Calculated properties

- Ca$_{4}$ZnAl (space group P4/mmm): HSE06 calculated bandgap energy 0.00 eV
- (001) ScMoO$_{4}$F surface (space group C2/m), t$_{film}$ = 14.8 Å: HISS calculated bandgap energy 6.15 eV
- (100) CuAsSe surface (space group Pnma), t$_{film}$ = 5.8 Å: vdW-DF2 calculated bandgap energy 0.00 eV
- (100) Ti$_{2}$W$_{2}$CN surface (space group I$\bar{4}$m2), t$_{film}$ = 8.4 Å: HSE06 calculated bandgap energy 0.00 eV
- Mo3Al2C (space group P4132): HSE06 calculated bandgap energy 0.00 eV; vs measured: band gap 0 eV (a metal, no gap)
- CaCu$_{4}$Zn$_{2}$, (101)-oriented film, thickness ≈ 8 Å, indices referred to the ordered cell, Ag substituted for the outermost Cu: HSE06 calculated bandgap energy 0.00 eV
- Zr5Ga3 (space group I4/mcm): PBEsol calculated bandgap energy 0.00 eV; vs measured: Zr5Ga3 (D8_8 (Mn5Si3 type), P63/mcm): band gap 0 eV (a metal, no gap)
- (0001) YBiO$_{3}$ surface (space group R$\bar{3}$), t$_{film}$ = 9.8 Å: PBEsol calculated bandgap energy 2.64 eV; vs measured: YBiO3 (defective fluorite-type cubic, Fm-3m): smallest direct gap 3.6 eV (film, spectroscopic ellipsometry and optical transmission)
- (100) WFe$_{2}$Ni surface (space group I$\bar{4}$m2), t$_{film}$ = 7.2 Å: SOGGA calculated bandgap energy 0.00 eV
- (010) BaAu$_{2}$GeTe$_{4}$ surface (space group I222), t$_{film}$ = 7.9 Å: r2SCAN calculated bandgap energy 1.37 eV
- Ta$_{4}$NbC$_{4}$ (space group I4/m): HSE06 calculated bandgap energy 0.00 eV
- (10$\bar{1}$1) Ti$_{7}$Ni$_{6}$ surface (space group R$\bar{3}$m), t$_{film}$ = 4.1 Å: HISS calculated bandgap energy 0.00 eV